DFT results

We ran r2SCAN on Ba2SeH2 (space group I4/mmm) (-1.6% [100] uniaxial strain) and found that its strain energy per atom is 1.550 meV/atom and its longitudinal stress in uniaxial tension (+) or compression (−) is -1.172 GPa.
When AgAu8In3 (space group R3m) is calculated with BEEF-vdW, the calculated energy gap is 0.00 eV.
When LiCu2TaSeS3 (space group Imm2) is calculated with PBEsol, the formation energy is -0.77 eV/atom.
When WTaPd4 (space group P4/mmm) is calculated with SG4, the bulk modulus B is 225 GPa.
We ran SCAN on WRh2Al (space group P4/mmm) ((100)-plane biaxial strain: +2%) and found that its cell volume per atom is 14.0 A^3/atom.
When B7N4P3 (space group I-4m2) (+1% uniaxial strain along [100]) is calculated with GFN1-xTB (tight binding), the electron effective mass is 2.19 m₀.
We ran rev-vdW-DF2 on MoO3 (molybdenum(VI) oxide) (space group Cmcm) (+1% [100] uniaxial strain) and found that its strain energy per atom is 1.655 meV/atom and its longitudinal stress in uniaxial tension (+) or compression (−) is 4.489 GPa.
We ran PET-OMAD-S (machine-learned potential) on Mg3Y4Sn (space group R-3m) (-0.8% [11-20] uniaxial strain) and found that its strain energy per atom is 0.246 meV/atom and its longitudinal stress in uniaxial tension (+) or compression (−) is -0.382 GPa.
When VW2Se6 (space group P-31m) is calculated with rVV10 (remark: without LO-TO splitting), the top zone-centre optical mode is 302 cm⁻¹.
We ran HSE06 on RbScGaF7 (space group Imma) and found that its median energy of optical excitations is 15.94 eV.
When Sr2BaAsPO8 (space group R3m) is calculated with MACE-MPA-0 (machine-learned potential), the stiffness matrix element C44 is 33.03 GPa, the Hill-averaged Poisson ratio is 0.312, the vL (polycrystal) is 5.148 km/s, the transverse sound velocity vt of the polycrystalline aggregate is 2.693 km/s and the ΘD (elastic) is 368.5 K.
When C18H10Cl2O2Se2 (space group P-1) is calculated with MACE-MPA-0+D3(BJ) (machine-learned potential), the cell volume per atom is 12.0 A^3/atom.
We ran MS-B86bl on Si7C (space group Pm) and found that its electronic DOS in a window of about ±0.2 eV centered on the Fermi energy is 0.047 states/eV per atom.
We ran HISS on In6GaAs7 (space group R3) and found that its calculated energy gap is 0.92 eV.
We ran PBEsol on Zr2CoSi3 (space group P63/mmc) and found that its formation energy is -0.82 eV/atom.
When Cs2LiBiCl6 (space group Fm-3m) is calculated with PBEsol, the ρ_calc is 3.995 g/cm3, the mean distance to the closest neighbouring atom is 2.800 Å, the unit-cell parameter a is 10.49 Å and the mean Bi-site bond distance (CN = 6) is 2.690 Å.
We ran r2SCAN on Zn2AgGaSe4 (space group Amm2) and found that its ρ_calc is 5.348 g/cm3, its mean distance to the closest neighbouring atom is 2.422 Å, its unit-cell parameter a is 4.054 Å, its lattice parameter b is 8.228 Å, its c-axis lattice parameter is 11.62 Å and its mean Ag-site bond distance (CN = 4) is 2.558 Å.
When KAcFeH6 (space group P3m1) is calculated with PBEsol, the electron effective mass is 0.92 m₀.
We ran SG4 on Cu2ZnSnSe2Te2 (space group P1) (P1 atomic arrangement with 50% mixed pairs) (remark: doubtful: it includes the strain energy of another functional's geometry) and found that its formation energy is -0.19 eV/atom.
We ran PET-OMat-S (machine-learned potential) on CrPt4 (space group P-1) and found that its Voigt–Reuss–Hill shear modulus is 80.39 GPa, its Young's modulus (Voigt–Reuss–Hill average) is 213.9 GPa, its Hill-averaged Poisson ratio is 0.330, its vL (polycrystal) is 4.156 km/s, its transverse sound velocity vt of the polycrystalline aggregate is 2.092 km/s and its ΘD (elastic) is 282.9 K.
We ran rVV10 on C7H9NO2S (space group P1) (remark: doubtful: the cell isn't fully relaxed) and found that its frequency of the lowest Γ-point optical mode (negative values denote imaginary frequencies) is 34.64 cm⁻¹.
When Tl2CdGeO4 (space group I-4) is calculated with HSE06 (remark: doubtful: it relaxed to a cell whose proportions differ from the given one's by over 8%), the calculated energy gap is 3.05 eV.
We ran PET-OMAD-S (machine-learned potential) on MgHgPt3Si (space group R3m) and found that its Voigt–Reuss–Hill shear modulus is 61.93 GPa, its Young's modulus (Voigt–Reuss–Hill average) is 165.6 GPa, its stiffness matrix element C11 is 268.4 GPa, its stiffness matrix element C12 is 125.4 GPa, its stiffness matrix element C13 is 106.9 GPa and its stiffness matrix element C33 is 303.9 GPa.
When MnCo2Ni9 (space group P4/mmm) is calculated with optB88-vdW (remark: doubtful: it includes the strain energy of another functional's geometry), the formation energy is -0.01 eV/atom.
When AgCu7 (space group Fm-3m) is calculated with OFR2, the calculated energy gap is 0.00 eV.
We ran r2SCAN on tetragonal CrB (space group I41/amd) (at 15 GPa) and found that its unit-cell parameter a is 2.861 Å, its c-axis lattice parameter is 15.40 Å, its ρ_calc is 6.618 g/cm3, its mean distance to the closest neighbouring atom is 1.933 Å, its shortest bond length from Cr to its first coordination sphere is 2.116 Å and its longest Cr bond length in the first coordination shell is 2.221 Å. When CrB (MoB type (low-temperature modification), I41/amd) at ambient pressure is measured, a = 2.94, c = 15.72 Å. When CrB (tetragonal, I41/amd) at ambient pressure is measured, the density is 6200 kg/m³.
We ran Tersoff (force field) on wurtzite BeO (space group P63mc) (-1.2% uniaxial strain along [1-100]) and found that its cell volume per atom is 7.4 A^3/atom. In experiments on unstrained BeO (P63mc), the volume is 6.90 Å³/atom (diffraction).
When CH4N2Te (space group P21212) is calculated with rVV10, the cell volume per atom is 14.0 A^3/atom.
We ran PBEsol on Ti6MnCo (space group I4/mmm) and found that its formation energy is -0.17 eV/atom.
We ran HSEsol on Sr2PbB3P3O15 (space group C2) (+3% uniaxial strain along [100]) and found that its calculated energy gap is 6.44 eV.
When CoCuAl (space group I4mm) (+1.5% uniaxial strain along [100]) is calculated with LAK, the electronic DOS in a window of about ±0.2 eV centered on the Fermi energy is 0.430 states/eV per atom and the average band velocity magnitude at EF is 4.412 10⁵ m/s.
We ran PBEsol+DMFT on FeRh4CuGa2 (space group P4/mmm) and found that its calculated energy gap is 0.00 eV.